When NaMg2PBr2 (space group R-3m) is calculated with r²SCAN+rVV10, the E_f is -1.33 eV per atom.
We ran DFT-r2SCAN on Cs2KBiF6 (space group Fm-3m) and found that its G-modulus is 15 GPa and its Young's modulus E is 39 GPa.
When W2MoS (space group P4/nmm) is calculated with r²SCAN+rVV10, the magnetization M is 0.00 μB per atom.
When ordered Hg0.5Cd0.5Te (space group P-4m2) is calculated with r²SCAN+rVV10, the density is 6.81 g/cm³, the decomposition energy ΔEd (compound minus competing phases) is 5 meV/atom and the cohesion energy is 2.10 eV per atom.
When RbSbAs (space group C2/m) is calculated with DFT-r2SCAN, the ε_elec from r2SCAN is 7.73.
When GdCuAl2 (space group R-3m) is calculated with DFT-r2SCAN, the E_f is -0.48 eV per atom.
We ran r²SCAN+D4 on P2S18 (space group P-1) and found that its volume per atom is 26.5 Å^3/atom.
When RbMn2(PO4)2 (space group P-1) is calculated with DFT-r2SCAN, the E_f is -2.30 eV per atom.
We ran DFT-r2SCAN on CoMo2S4 (space group C2/m) and found that its volume per atom is 15.8 Å^3/atom. Experimentally, it has a volume of 15.82 Å³/atom (diffraction).
We ran DFT-r2SCAN on Sc(CN2)F (space group P2/m) and found that its volume per atom is 14.1 Å^3/atom.
When TiTc2O6 (space group P-31m) is calculated with DFT-HSE06, the calculated direct band gap is 2.51 eV and the density is 6.01 g/cm³.
When Cs3Mo2Br9 (space group P-3m1) is calculated with r²SCAN+rVV10, the volume per atom is 32.6 Å^3/atom. As measured, Cs3Mo2Br9 (P63/mmc) has a volume of 33.06 Å³/atom (diffraction).